DFT results

Sm3Pd3Bi4 (I-43d) by DFT-r2SCAN → shear modulus 14 GPa, Young's modulus 41 GPa
TiWB2 (Pmc21) by DFT-r2SCAN → shear modulus 238 GPa, Young's modulus 561 GPa
HgTi2N2Cl4 (Pc) by r2SCAN+rVV10 → shear modulus 16 GPa, Young's modulus 41 GPa
EuIF (P4/nmm) by r2SCAN+rVV10 → shear modulus 17 GPa, Young's modulus 42 GPa
MgPd2Cd (P4/mmm) by DFT-r2SCAN → shear modulus 45 GPa, Young's modulus 120 GPa
NdHfN2 (Fd-3m) by DFT-PBE → shear modulus 133.9 GPa, Young's modulus 327 GPa
C14 VBe2, non-spin-polarized by DFT-r2SCAN → shear modulus 151 GPa, Young's modulus 347 GPa
cubic SrTiO3 (Pm-3m) by DFT-r2SCAN → shear modulus 122 GPa, Young's modulus 302 GPa [expt.: shear modulus = 117 GPa (perovskite, isotropic aggregate), Young's modulus = 285 GPa]